## wurtzite ZnTe (P6_3mc), sheared by +3.38% between the [0001] and [1-100] axes
LAK results
computed band gap: 2.0 eV
experimental value: ZnTe (P63mc): band gap = 2.3 eV (nanostructure, micro-photoluminescence of single nanowires at room temperature)

## Br1 Cl5 Cs2 Pb2 (Cm)
evGW0@r2SCAN results
computed band gap: 5.1 eV

## InGa2AlO6 (R-3), -0.75% biaxial strain in the (0001) plane
PBEsol+D3(BJ) results
computed band gap: 2.8 eV

## Al5 N3 O3 (Pmm2)
r²SCAN results
computed band gap: 4.2 eV

## Br1 Cl3 Cs1 Cu2 Tl1 (P1)
HSE06 results
remark: doubtful: it relaxed to a cell whose proportions differ from the given one's by over 8%
computed band gap: 4.2 eV

## MgAg2SnS4 (I-4)
HSE06 results
computed band gap: 2.0 eV

## Au1 F6 Na1 (R-3m), under 1.5 GPa pressure
M06 results
computed band gap: 5.4 eV

## Au2 Ca1 Ge1 Se2 Te2 (C2)
LMBJ results
remark: doubtful: the cells may differ in a second way, such as a distortion that only some of them made, so their differences needn't come from the stated change
computed band gap: 1.7 eV

## P2 Rh2 Sr1 (I4/mmm)
TPSS results
computed band gap: 0.0 eV

## Ir1 Pd1 Zr6 (I4/mmm), keeping the Ti6IrPd lattice
HSE06 results
computed band gap: 0.0 eV

## Pd1 Rh1 Ti4 (P4/mmm)
LDA results
computed band gap: 0.0 eV

## Cl2 Hf1 S2 (P-1)
HSE06+D3 results
computed band gap: 2.7 eV